| crystal | symmetry | case | theory | remark | result | measured |
|---|---|---|---|---|---|---|
| La2Pt3Zn3 | Amm2 | - | DFT (r2SCAN) | - | volume 20.3 Å³ per atom | - |
| alpha-Sn | Fd-3m | - | GFN1-xTB (tight binding) | - | Vickers hardness (empirical estimate) 2.697 GPa; longitudinal speed of sound in a polycrystal 3.798 km/s; transverse speed of sound in a polycrystal 1.766 km/s; elastic Debye temperature 182.0 K | Debye temperature = 210 K (gray, calorimetric, low-temperature limit); Sn (bct, I41/amd): Vickers hardness = 5 kgf/mm² (annealed); Sn (tetragonal, I41/amd): longitudinal speed of sound = 3293 m/s (polycrystal); Sn (β-Sn (white), I41/amd): transverse speed of sound = 1650 m/s (293 K) |
| TaW3S5Se3 | Cm | +1% biaxial strain in the (100) plane | r²SCAN+D3(BJ) | - | density of states within about 0.4 eV of the Fermi level 0.232 states/eV per atom; energy relative to the unstrained cell 3.035 meV/atom; mean in-plane stress, positive in tension 2.607 GPa | - |
| V3Se | I-42m | +4.5% uniaxial strain along [001], other dimensions held | DFT (r2SCAN) | - | density of states within about 0.4 eV of the Fermi level 0.873 states/eV per atom; energy relative to the unstrained cell 23.15 meV/atom; uniaxial stress, positive in tension 11.26 GPa | - |
| ZrSe3 | Cmcm | at 4.5 GPa | rev-vdW-DF2 | - | density of states within about 0.2 eV of the Fermi level 0.265 states/eV per atom | - |
| CuGaP2Se6 | P-31c | on the lattice of AgGaP2Se6 | HSE06+D3 | - | calculated smallest direct gap 1.308 eV | - |
| ordered CuCo2Sn0.75Si0.25 | R-3m | - | DFT (r2SCAN) | - | net moment 0.48 μB per atom | - |
| Ca2Ti2As2OCl2 | I4/mmm | +1.5% biaxial strain in the (001) plane, other dimensions held | DFT (r2SCAN) | - | density of states within about 0.2 eV of the Fermi level 0.238 states/eV per atom; spin polarisation near the Fermi level 61.36 %; largest spin moment on one atom 0.705 μB | - |
| ZrCo2P2 | P-3m1 | - | MACE-MPA-0 (machine-learned potential) | - | volume 14.1 Å³ per atom | - |
| SrLi4Ge3 | P4/mmm | - | DFT (r2SCAN) | - | energy of formation -0.36 eV per atom | - |
| Y4P3Bi | Pm-3m | - | PET-MAD-S 1.6+D3(BJ) (machine-learned potential) | - | volume 24.8 Å³ per atom | - |
| Hf6CuTeSe | P-6 | - | HISS+SOC | - | calculated band gap 0.00 eV | - |
| Yb2CN2Cl2 | C2/m | - | DFT-PBEsol | - | energy of formation -1.78 eV per atom | - |
| AgAlO2 | P63/mmc | +2.4% biaxial strain in the (11-20) plane | PET-OMAD-S (machine-learned potential) | - | volume 11.4 Å³ per atom | unstrained AgAlO2 (P63/mmc): volume = 11.09 Å³/atom (diffraction) |
| Pb2UP2O10 | C2/m | - | hybrid DFT (HSE06) | doubtful: it relaxed to a cell whose proportions differ from the given one's by over 8% | calculated band gap 4.64 eV | - |
| KAuPSe3 | C2/m | +2.4% uniaxial strain along [100], other dimensions held | hybrid DFT (HSE06) | - | mean distance to the nearest neighbour 2.438 Å; shortest distance from Se to its first shell of neighbours 2.134 Å; longest distance from Se to its first shell of neighbours 2.418 Å | - |